Measurements on BP (F-43m) at ambient pressure find a band gap of 2.0 eV (298 K).
Q: What does DFT-LDA give for wurtzite BP in P6₃mc, No. 186 (under 6 GPa)?
A: The calculated Eg is 0.64 eV.

Q: What does GGA-PBEsol give for NbTiC₂ in P4/mmm, No. 123?
A: The Debye temperature (elastic) is 859.4 K.

Q: What does r²SCAN give for AuAlGa in F-43m (1 + 1 superlattice)?
A: The E_f is -0.35 eV/atom.

Q: What does GGA-PBEsol give for B₂AsSb in R3m, No. 160 (ε_[0001] = +1.5%, uniaxial)?
A: The unit cell dimension a is 3.537 Å, the c lattice constant is 17.65 Å, the theoretical density is 5.688 g cm⁻³, the average nearest-neighbor distance ⟨dNN⟩ is 2.127 Å, the shortest Sb–neighbor distance in the first coordination shell is 2.206 Å and the first-shell Sb bond distance (max.) is 2.297 Å.

Experimentally, LiI (rock salt, Fm-3m) has a band gap of 6.1 eV (mostly low-temperature values).
Q: What does GW (G0W0@PBE) give for zincblende LiI?
A: The calculated minimum direct band gap is 6.382 eV.

Task: estimate the GGA-PBEsol result for Al3As2Sb in I-4m2 (remark: doubtful).
Answer: electron band mass 0.33 m₀

Task: estimate the PET-OMAD-S (machine-learned potential) result for InAlCdSe₄ in I4̄, No. 82.
Answer: Voigt–Reuss–Hill shear modulus 17.56 GPa, Young's modulus E in the Hill approximation 44.54 GPa, C11 45.51 GPa, C12 25.11 GPa, C13 25.14 GPa and C33 46.81 GPa

Task: estimate the vdW-DF2 result for Pb₂NH in R3̄m, No. 166 (remark: without LO-TO splitting).
Answer: maximum zone-center phonon frequency (no LO-TO splitting) 397 cm-1

Q: What does GGA-PBEsol give for HgLiP in F4̄3m, No. 216?
A: The speed of sound (longitudinal, polycrystalline) is 3.893 km/s, the shear sound speed (polycrystalline) is 2.229 km/s and the Debye temperature (elastic) is 278.4 K.

Experimentally, LaH2 (Fm-3m) has a = 5.666 Å (fluorite, 298 K) and a density of 5120 kg/m³, or 5.12 g/cm³.
Task: estimate the r²SCAN result for cubic LaH₂.
Answer: unit cell dimension a 5.667 Å, theoretical density 5.144 g cm⁻³ and average nearest-neighbor distance ⟨dNN⟩ 2.454 Å

Q: What does GW (G0W0@PBEsol) give for Pt₂Ti₂GeSi in P4̄m2, No. 115 (under +6.75% shear between [001] and [110])?
A: The calculated minimum direct band gap is 0.979 eV.

When unstrained YS (Fm-3m) is measured, the volume is 20.65 Å³/atom (diffraction).
Task: estimate the GGA-PBEsol result for B1 YS (+0.8% isotropic strain within the (001) plane).
Answer: average volume per atom 20.6 Å³ per atom